Calculated properties

Pd7ZnSb2As2 [C2/m], Al substituting for Zn, 1 in 4
functional: PET-OMat-S (machine-learned potential)
substitution energy E_sub: -1.2 eV

BaSrY2O5 [Cm]
functional: PBEsol
remark: doubtful
hole conductivity effective mass (directional harmonic mean): 1.379 m₀

delta-Pd2Al3 [P-3m1]
functional: PBEsol
heat of formation: -0.8 eV per atom

Ni3Sb [I4/mmm], (100)-oriented surface, 9.2 Å film
functional: PBEsol
E_surf: 2.0 J m⁻²

Ti2VO6 [Pnnm], (100)-oriented surface, 4.7 Å film
functional: PBEsol
N(E) within ~0.2 eV of EF: 0.537 states/eV per atom
spin polarisation in the vicinity of the Fermi level: 76.70 %
largest atomic spin magnetic moment: 0.482 μ_B

YRuP [P-62m], neutral H interstitial, 27-atom cell, from the pure elements
functional: vdW-DF3-opt1
remark: doubtful: it includes the strain energy of another functional's geometry
formation energy: 0.1 eV

Hf6CN [P-31c], neutral native C interstitial, 32-atom cell
functional: r2SCAN
largest displacement of a host atom: 0.068 angstrom

BaYBi [I4/mmm], (100)-oriented surface, 4.9 Å film
functional: PBEsol
workfunction: 2.7 eV

Mg2Rh3In [P4/mmm], (101) surface, 11.9 Å film
functional: PBEsol
workfunction: 3.9 eV

In2Ga4N5As [P3], neutral Ga vacancy (4-fold site), 36-atom cell
functional: PBEsol
remark: doubtful: the moment doesn't fit the electron count, so bands are partly filled on this k-mesh
net magnetic moment of the simulation cell (spin only): 2.884 μ_B
largest atomic spin magnetic moment: 0.451 μ_B

SnGe2Si3N8 [R-3m], substitutional P impurity at the N site (next to 1 Ge and 3 Si), 1 in 16
functional: MACE-MPA-0 (machine-learned potential)
substitution energy E_sub: 3.3 eV

Ag2CdSnS3Se [Cm]
functional: MACE-MPA-0 (machine-learned potential)
heat of formation: -0.4 eV per atom

LaY3N4 [Pm-3m]
functional: PBEsol
mean atomic volume: 15 Å^3/atom

indium nitride (InN), substitutional Fe impurity at the In site, 1 in 18
functional: WC
remark: doubtful: it includes the strain energy of another functional's geometry
substitution energy E_sub: 0.8 eV

LiBa3Ta2O9 [P-3m1], Ru substituting for Ta, 1 in 6
functional: BEEF-vdW
N(E) within ~0.4 eV of EF: 0.425 states/eV per atom

Sn2TiO4 [P42/mbc], substitutional Au impurity at the Sn site, 1 in 8
functional: PBEsol
calculated width of the largest electronic gap close to EF: 0.984 eV
calculated electronic gap between occupied and empty levels: 0.000 eV
experiment: undoped Sn2TiO4 (P42/mbc): band gap = 1.5 eV (powder, surface photovoltage spectroscopy)